| formula | space group | case | method | remark | volume [Å³/atom] | measured |
|---|---|---|---|---|---|---|
| MgCd5Se3Te3 | P3m1 | under uniaxial strain of +1% in the [0001] direction | DFT-PBEsol | - | 31 | - |
| ordered Hf0.5Zr0.5N | P-6m2 | -1.6% biaxial strain parallel to (0001) | PET-OMat-S (machine-learned potential) | - | 12 | - |
| MgPtAgGa | F-43m | at 2 GPa | DFT-PBEsol | - | 16 | - |
| InBN2 | Pmmn | - | DFT-PBE | - | 12 | - |
| ZnSn3O4 | P4mm | - | MACE-MPA-0+D3(BJ) (machine-learned potential) | - | 17 | - |
| MgCd4ZnS6 | P3m1 | - | DFT-r2SCAN | - | 24 | - |
| TiVO3 | R3c | - | DFT (LDA) | not the ground state | 10 | - |
| KIn2CAs | P4mm | - | PET-OMat-S (machine-learned potential) | - | 27 | - |
| ordered In0.8Ga0.2Sb | R3m | at 3 gigapascals | DFT (LDA) | - | 31 | - |
| Ba2TiSnO6 | P4/mmm | -1.6% biaxial strain parallel to (100) | PET-MAD-S 1.6 (machine-learned potential) | - | 13 | - |
| auricupride (AuCu3) | - | - | EAM (force field) | - | 13 | volume 13.08 Å³/atom (diffraction) |
| InAu2Sb3 | Imm2 | - | DFT-PBE | - | 29 | - |
| B2 YAu | Pm-3m | - | DFT-r2SCAN | - | 23 | volume 22.54 Å³/atom (diffraction) |
| NaAgClBr | R3m | +3% biaxial strain parallel to (0001) | MACE-MPA-0 (machine-learned potential) | - | 25 | - |
| LaLu2NbO7 | Cmcm | - | DFT-PBE | - | 13 | - |
| ZrSi3C2Ge2 | R3m | - | PET-OMat-S (machine-learned potential) | - | 15 | - |
| CaY2CrO6 | R-3 | - | PBEsol+U | - | 13 | - |
| Sc2YN3 | P-3m1 | +1% biaxial strain in the (0001) plane | DFT-PBEsol | - | 12 | - |
| PbZnTe2 | R-3m | - | PET-OMAD-S (machine-learned potential) | - | 28 | - |
| Hf2NbCN2 | Imm2 | - | PET-OMAD-S (machine-learned potential) | - | 11 | - |
| GaAlO3 | Cm | +2% biaxial strain parallel to (100) | DFT-PBE | - | 10 | - |
| GaAlNAs | P3m1 | - | DFT-PBE | - | 17 | - |
| CuAl2-type Zr2Ni | - | under uniaxial strain of -3% in the [100] direction | EAM (force field) | - | 18 | unstrained Zr2Ni (I4/mcm): volume 18.47 Å³/atom (diffraction) |
| NbMoCo10 | R-3 | - | DFT-PBEsol | - | 11 | - |
| ordered Ga0.75Al0.25P | P3m1 | - | SevenNet-l3i5 (machine-learned potential) | - | 21 | - |
| bismuth indate (BiInO3) | R32 | - | SevenNet-0 (machine-learned potential) | - | 15 | BiInO3 (Pna21): volume 13.99 Å³/atom (diffraction) |
| ZrTaC2 | R-3m | - | DFT-PBEsol | - | 12 | - |
| sulfur (S) | P3_221 | - | PET-MAD-S 1.6 (machine-learned potential) | doubtful: it relaxed to a cell whose proportions differ from the given one's by over 8% | 28 | S (Fddd): volume 25.52 Å³/atom (diffraction) |
| Al2SnO5 | Pnma | - | DFT-PBEsol | - | 12 | - |
| GeSi2 | Imma | at 1.5 gigapascals | PET-OMat-S (machine-learned potential) | - | 21 | - |
| Ni3Pd | Fm-3m | at 2.5 gigapascals | DFT-PBEsol | - | 12 | - |
| Mg3CdS4 | P-43m | -3% biaxial strain in the (111) plane | DFT-PBEsol | - | 22 | - |